DFT results

| crystal | space group | case | expt. | theory | remark | result |
|---|---|---|---|---|---|---|
| SnCd5Se3TeS2 | Cm | - | - | GGA-PBEsol | - | density of electronic states g(E) within roughly 0.4 eV on either side of the Fermi level 0.109 states/eV per atom |
| C18H12ClN3O3 | P-1 | - | - | rVV10 | without LO-TO splitting | highest-frequency Γ mode without LO–TO splitting 3208 cm⁻¹ |
| LiScPdGe | P-43m | -1.5% biaxial strain in the (111) plane | - | AM05 | - | density of electronic states g(E) within roughly 0.4 eV on either side of the Fermi level 0.468 states/eV per atom |
| CsRbH2Cl4 | I422 | - | - | HSE | - | m_e* 0.43 mₑ |
| Sr4Ti3O10 | I4/mmm | +4.5% shear strain between [110] and [001] | - | HSE | - | theoretical E_g^dir 3.608 eV; strain energy 7.402 meV/atom; shearing stress (τ) 4.208 GPa |
| Mg2PbZnTe4 | Pm | - | - | GGA-PBEsol | - | threshold energy for strong absorption (10 per micrometer) 1.875 eV; reflectivity R(λ = 589 nm) 38.04 %; real part of the complex refractive index at 589 nm 4.015; extinction coefficient at 589 nm 0.878; real part of the complex refractive index at 193 nm 1.145; extinction coefficient at 193 nm 2.175 |
| RuIr2AgCu4 | R-3m | - | - | r²SCAN | - | atomic volume 13.1 Å³/atom |
| CaInAlF6 | P312 | - | - | HSE | - | theoretical E_g^dir 5.235 eV |
| TiNi4Ge5 | P4/mmm | - | - | PET-OMat-S (machine-learned potential) | - | formation energy from the elements -0.14 eV per atom |
| InAl3BP5 | Cm | - | - | GGA-PBEsol | - | theoretical E_g^dir 0.954 eV |
| HfS2Br2 | C2/m | +1.5% biaxial strain in the (001) plane | - | GLLB-SC | - | theoretical E_g^dir 2.812 eV |
| Sc8Ru6CoRh | Cmmm | +4.5% uniaxial strain along [010] | - | GGA-PBEsol | - | theoretical VBM–CBM gap 0.00 eV |
| L12 Pt3Ag | Pm-3m | +0.5% uniaxial strain along [110] | - | LDA | - | Fermi-surface average of v_F 4.176 10⁵ m/s |
| In6AlP5Sb2 | R3m | +2.4% biaxial strain in the (0001) plane | - | GGA-PBEsol | - | atomic volume 28.0 Å³/atom |
| MoPt2S6 | C2/m | - | - | PBEsol+DMFT | - | maximum dynamically screened moment of a d shell in the paramagnetic state 1.535 μ_B; largest instantaneous d-shell magnetic moment 2.216 μ_B |
| LaFe2Ga | P6_3/mmc | - | - | MGGAC | - | theoretical VBM–CBM gap 0.00 eV |
| ordered AgSnSi0.5Ge0.5Se4 | C2 | -2% biaxial strain in the (010) plane | - | CHGNet 0.3.0 (machine-learned potential) | doubtful: it relaxed to a cell whose proportions differ from the given one's by over 8% | strain energy 0.777 meV/atom; average of the two in-plane principal stresses (tension taken as positive) -0.234 GPa |
| SbAs3Se2Te4 | Pm | - | - | r2SCAN+D3(BJ) | - | median of the optical transition energies 1.896 eV |
| HI3 | P2_1/m | - | - | PET-MAD-S 1.6+D3(BJ) (machine-learned potential) | - | atomic volume 36.3 Å³/atom |
| BaLa4Y4 | I4/mmm | - | - | MS1 | doubtful: it includes the strain energy of another functional's geometry | formation energy from the elements 0.12 eV per atom |
| GdCoAl5 | P4/mmm | - | - | GGA-PBEsol | - | crystal density 4.919 g/cm³; mean nearest-neighbour (NN) spacing 2.591 Å; lattice constant a 4.166 Å; unit-cell parameter c 6.828 Å; avg. 1NN shell distance (Al site) 2.862 Å |
| La4IrRh3Au2 | Cm | +1.5% uniaxial strain along [100] | - | SevenNet-0 (machine-learned potential) | - | atomic volume 24.1 Å³/atom |
| Y3Si | R-3m | - | - | SG4 | - | formation energy from the elements -0.20 eV per atom |
| Ti2NbAl9 | C2/m | - | - | r²SCAN | - | formation energy from the elements -0.46 eV per atom |
| palmierite-type barium orthovanadate | - | +2% biaxial strain in the (0001) plane, other dimensions held | - | PET-OMat-S (machine-learned potential) | - | strain energy 5.542 meV/atom; average of the two in-plane principal stresses (tension taken as positive) 2.551 GPa |
| SrSiF6 (strontium hexafluorosilicate) | R-3 | - | - | sX-LDA | - | theoretical VBM–CBM gap 10.08 eV |
| Ni2PdCuIn2 | P-6m2 | - | - | LDA | - | atomic volume 14.3 Å³/atom |
| Chevrel-phase Mo3S4 | - | - | volume 18.99 Å³/atom (diffraction) | non-SCC DFTB+LJ (tight binding) | doubtful: it relaxed to a cell whose proportions differ from the given one's by over 8% | atomic volume 21.6 Å³/atom |
| Ruddlesden-Popper K3Zn2F7 | - | - | - | evGW@r2SCAN | - | theoretical VBM–CBM gap 9.78 eV |
| ordered ZnSiP0.5SbAs0.5 | P1 | P1 order with 50% unlike pairs | - | GGA-PBEsol | - | formation energy from the elements -0.04 eV per atom |
| Ba3CaRu2Se9 | P-3m1 | - | - | r²SCAN | - | density of electronic states g(E) within roughly 0.4 eV on either side of the Fermi level 0.813 states/eV per atom |
| In4NP2As | C2 | - | - | optPBE-vdW | doubtful: it includes the strain energy of another functional's geometry | energy measured from that of the Pmm2 ordering with an unlike-pair fraction of 29% -26.28 meV/atom |